Calculated properties

crystal & symmetry & case & functional & remark & volume [Å³/atom] & experimental value \\
\hline
TaAg2Cu3 & No. 99 & at 8 GPa & DFT (PBEsol) & - & 13.5 & - \\
TiNiSi4 & No. 123 & - & r2SCAN+rVV10 & - & 14.5 & - \\
MgSc2HfO6 & No. 146 & - & vdW-DF2 & - & 12.3 & - \\
CsRbPdS2 & No. 44 & - & HSEsol & - & 26.9 & - \\
SnGe2Si2 & No. 160 & - & HSE06 hybrid DFT & - & 24.0 & - \\
CsRbZn2Sb2 & No. 164 & - & r2SCAN meta-GGA & - & 35.1 & - \\
SrAl2H2 & No. 164 & - & DFT-LDA & - & 15.4 & volume 16.75 Å³/atom (diffraction) \\
Ba2LaRuO6 & No. 2 & - & PET-OMat-S (machine-learned potential) & not the ground state & 16.1 & volume 15.59 Å³/atom (diffraction) \\
Zn2ZrTiO6 & No. 146 & - & N12 & - & 10.8 & - \\
Cd2Zn3Te5 & No. 119 & - & SOGGA & - & 30.0 & - \\
AlBP2 & No. 115 & - & DFT-LDA & - & 15.5 & - \\
LiHfPtAl & F-43m & - & DFT (PBEsol) & - & 15.4 & - \\
Hf2MnPd & Fm-3m & - & HISS & - & 17.1 & - \\
C11b Cr2Al & No. 139 & - & optB86b-vdW & - & 12.4 & - \\
AlYPd2 & No. 123 & - & HSEsol & - & 17.2 & - \\
Ca2In2S5 & No. 164 & -1.6% biaxial strain in the (0001) plane & r2SCAN+D3(BJ) & - & 24.4 & - \\
MgPb2SnS4 & No. 10 & +2.4% uniaxial strain along [100] & SCAN+rVV10 & - & 23.7 & - \\
La2PdCuGe2 & P-6m2 & - & HSE06 hybrid DFT & - & 22.8 & - \\
pyrite-type magnesium peroxide & - & -1% biaxial strain in the (001) plane & optB88-vdW & - & 9.7 & - \\
PbCd3Se3Te & No. 25 & +1.5% biaxial strain in the (010) plane & optPBE-vdW & - & 34.7 & - \\
Hf2ZrIn3 & No. 65 & - & DFT (PBEsol) & - & 21.0 & - \\
ZnHg2SSe2 & No. 36 & - & DFT (PBEsol) & - & 25.2 & - \\
GeAlGaO4 & No. 9 & - & r2SCAN+rVV10 & - & 14.0 & - \\
NaCaLuH6 & No. 174 & at 5 GPa & r2SCAN+rVV10 & - & 9.8 & - \\
V2GaC & No. 166 & - & r2SCAN meta-GGA & - & 11.9 & - \\
AlGa2N3 & No. 44 & - & DFT (PBEsol) & - & 11.1 & - \\
Sc2AlN3 & No. 71 & +3.6% uniaxial strain along [010] & r2SCAN meta-GGA & - & 10.7 & - \\
Nb3Hg & No. 223 & - & SevenNet-0 (machine-learned potential) & - & 18.7 & - \\
GeSiC2 & No. 115 & - & r2SCAN meta-GGA & - & 11.1 & - \\
Hf2ZrTiO8 & No. 35 & - & DFT (PBEsol) & - & 12.0 & - \\
InGa2B2As5 & No. 160 & at 3 GPa & DFT (PBEsol) & - & 19.2 & - \\
Sr2CoO2Cl2 & I4/mmm & - & r2SCAN+rVV10 & - & 17.4 & - \\